Computed values

Compound & Space group & System & Theory & Remark & Volume [Å³/atom] & lab value \\
\hline
orthorhombic manganese cobalt boride (MnCoB2) & Pmn21 & +2.4% uniaxial strain along [001] & CHGNet 0.3.0 (machine-learned potential) & - & 8.1 & - \\
monoclinic intermetallic HgPb2Sn & Cm & - & PET-OMat-S (machine-learned potential) & doubtful & 29.7 & - \\
tetragonal titanium zirconium silicide (Ti2ZrSi2) & I4/mmm & - & MACE-MPA-0 (machine-learned potential) & - & 16.6 & - \\
trigonal GaAlNP & P3m1 & - & DFT (PBE) & - & 15.7 & - \\
L12 ScGa3 & - & - & DFT (PBEsol) & - & 16.6 & volume = 17.17 Å³/atom (diffraction) \\
cubic strontium tin titanium oxide (Sr2SnTiO6) & Fm-3m & +2.4% uniaxial strain along [110] & DFT (PBEsol) & - & 12.7 & - \\
trigonal hafnium molybdenum nitride (HfMo2N3) & P-3m1 & - & DFT (PBE) & - & 10.7 & - \\
monoclinic ordered W0.5Mo0.5S1.75Se0.25 & Pm & -1% uniaxial strain along [010] & GFN1-xTB (tight binding) & - & 17.4 & - \\